First-principles data

SnCu5 (space group No. 155) | DFT (r2SCAN) | near-Fermi-level density of states (DOS, window half-width ≈ 0.2 eV): 0.270 states/eV per atom
MgNaAsO4 (space group No. 82) | DFT (r2SCAN) | average electron effective mass: 0.48 m_e
orthorhombic WP | SCAN+rVV10 | near-Fermi-level density of states (DOS, window half-width ≈ 0.2 eV): 0.333 states/eV per atom
TaMoN2 (space group Pmn21) | DFT (PBEsol) (remark: without LO-TO splitting) | top zone-centre optical mode: 689 cm-1
RbGeSbI6 (space group No. 149) | SevenNet-0 (machine-learned potential) | elastic constant C44: 3.35 GPa | ν_VRH: 0.320 | polycrystalline longitudinal sound velocity: 1.666 km/s | polycrystalline transverse sound velocity: 0.858 km/s | Debye characteristic temperature from elastic data: 77.82 K
LaGa3Al2 (space group P-3m1) | MACE-MPA-0 (machine-learned potential) | K0: 64 GPa
BaHOAt (space group No. 12) | DFT (PBEsol) | K0: 19 GPa
GaB2Sb3 (space group No. 156) | DFT (r2SCAN) | near-Fermi-level density of states (DOS, window half-width ≈ 0.2 eV): 0.059 states/eV per atom
CaB2S4 (space group No. 66) | DFT (PBEsol) | lowest zone-center optical phonon frequency (negative if imaginary): 90.00 cm-1 | mean clamped-ion dielectric constant: 5.584 | n∞ (orientational average): 2.363
AlMg2LiTe4 (space group No. 121), external pressure of 1.5 GPa | hybrid DFT (HSE06) | calculated direct gap Eg,dir: 3.237 eV
NbBiO4 (space group No. 13) | SevenNet-0+D3(BJ) (machine-learned potential) | V/N: 13.4 Å³ per atom [expt.: NbBiO4 (P-1): volume 13.55 Å³/atom (diffraction)]
Zr3SnSTe7 (space group No. 156) | r2SCAN+rVV10 | V/N: 30.5 Å³ per atom
SrIn2Ag3 (space group P6/mmm) | hybrid DFT (HSE06) | near-Fermi-level density of states (DOS, window half-width ≈ 0.2 eV): 0.425 states/eV per atom
BePb3N2O (space group No. 123) | TPSS | calculated bandgap energy: 0.00 eV
inverse Heusler SnRuMn2 (space group No. 216), under biaxial strain of -1.5% in the (111) plane, other dimensions fixed | DFT (r2SCAN) | near-Fermi-level density of states (DOS, window half-width ≈ 0.2 eV): 0.329 states/eV per atom | mean carrier speed at the Fermi energy: 4.791 10⁵ m/s | spin polarization near EF: 58.65 % | maximum local spin moment: 3.964 μ_B | strain energy Es: 8.485 meV per atom | average in-plane stress (σxx + σyy)/2 (tensile > 0): -6.030 GPa
Ni2RuFeY4 (space group No. 139), -2.25% biaxial strain parallel to (110) | r2SCAN+rVV10 | near-Fermi-level density of states (DOS, window half-width ≈ 0.2 eV): 0.380 states/eV per atom | strain energy Es: 12.77 meV per atom | average in-plane stress (σxx + σyy)/2 (tensile > 0): -4.981 GPa
GaSrP (space group No. 129) | DFT (PBEsol) | near-Fermi-level density of states (DOS, window half-width ≈ 0.2 eV): 0.227 states/eV per atom
AuGaSSe (space group I212121) | hybrid DFT (HSE06) | formation energy: -0.43 eV atom⁻¹
Sc2Te2S (space group No. 166) | vdW-DF2 | formation energy: -1.46 eV atom⁻¹
LiZrSe2 (space group P-3m1), -1.5% uniaxial strain along [0001] | DFT (PBEsol) | V/N: 19.2 Å³ per atom
MgGaInSe2Te2 (space group C2) | hybrid DFT (HSE06) | calculated direct gap Eg,dir: 1.955 eV
ZnAg2GeTe4 (space group No. 82) | SCAN+rVV10 | V/N: 29.6 Å³ per atom
SrAuH3 (space group R3m) | DFT (LDA) (remark: doubtful: it relaxed to a cell whose proportions differ from the given one's by over 8%; without LO-TO splitting) | top zone-centre optical mode: 1711 cm-1
MgCa2AsClI2 (space group No. 6) | PET-MAD-S 1.6 (machine-learned potential) (remark: without LO-TO splitting) | top zone-centre optical mode: 340 cm-1